Computed values

- tetragonal CaSrO₄ [I422, No. 97], under uniaxial strain of -1.5% in the [001] direction: r2SCAN (remark: without LO-TO splitting) ω_max(Γ) 881 cm^-1
- trigonal YbReMnSb₂ [P3m1, No. 156], +1.5% strain along [0001], no Poisson relaxation: PBE (remark: 4f moments left out) net magnetization 0.5 μB/atom
- Si3GeSn2 [I-4m2], at 1 GPa: SevenNet-l3i5 (machine-learned potential) cell volume per atom 25 Å³/atom
- MoWN2 [Pmm2]: PET-OMat-S (machine-learned potential) frequency of the lowest Γ-point optical mode (negative values denote imaginary frequencies) 123.9 cm^-1
- trigonal LaTiBiO₆ [P312, No. 149]: SevenNet-l3i5 (machine-learned potential) (remark: without LO-TO splitting) ω_max(Γ) 611 cm^-1
- orthorhombic Sn₂GeSiO₈ [Pmmm, No. 47], under +1.5% shear between [010] and [100]: BLYP E(ε) − E(0) 0.833 meV/atom, tangential stress 1.549 GPa
- trigonal WMoS₃Se [P3m1, No. 156], +2% (0001) biaxial strain, out-of-plane dimension fixed: GFN1-xTB (tight binding) electron effective mass 0.80 mₑ
- orthorhombic Si₄C₃Ge [Amm2, No. 38]: r2SCAN cell volume per atom 13 Å³/atom
- tetragonal SnCdO₂ [P4mm, No. 99]: PBE+D3(BJ) electron effective mass 0.36 mₑ
- cubic Sr₂InNbO₆ [Fm-3m, No. 225]: r2SCAN cell volume per atom 14 Å³/atom; vs measured: Sr2InNbO6 (P21/c): volume 13.35 Å³/atom (diffraction)
- wurtzite beryllium oxide: MACE-MPA-0 (machine-learned potential) shear modulus (VRH average) 123.4 GPa, Young's modulus (Voigt–Reuss–Hill average) 303.4 GPa, second-order elastic constant C11 379.2 GPa, second-order elastic constant C12 119.1 GPa, second-order elastic constant C13 73.12 GPa, second-order elastic constant C33 393.4 GPa; vs measured: shear modulus 161.8 GPa (bromellite, ultrasonic), Young's modulus 380 GPa (reference value at or below room temperature), C11 460.6 GPa (wurtzite, single crystal, 298 K, adiabatic), C12 126.5 GPa (wurtzite, single crystal, 298 K, adiabatic), C13 88.48 GPa (wurtzite, single crystal, 298 K, adiabatic), C33 491.6 GPa (wurtzite, 298 K, ultrasonic)
- monoclinic Nb₄VC₂N₃ [Cm, No. 8], -3% (001) biaxial strain: PBEsol cell volume per atom 10 Å³/atom
- beta-cesium chloride, external pressure of 2 GPa: PBE0@PBE calculated band-gap energy 7.2 eV; vs measured: CsCl (Pm-3m) at ambient pressure: band gap 8.3 eV
- tetragonal TiNb₂N₃ [I4/mmm, No. 139]: MACE-MPA-0 (machine-learned potential) (remark: without LO-TO splitting) ω_max(Γ) 511 cm^-1
- trigonal Ta₂NbC₃ [P-3m1, No. 164]: PET-OMat-S (machine-learned potential) ΔHf -0.6 eV atom⁻¹
- monoclinic AlGaHfMoO₈ [Cm, No. 8], -1.2% (010) biaxial strain: vdW-DF-C09 E(ε) − E(0) 3.741 meV/atom, average in-plane normal stress (+ tensile, − compressive) -4.093 GPa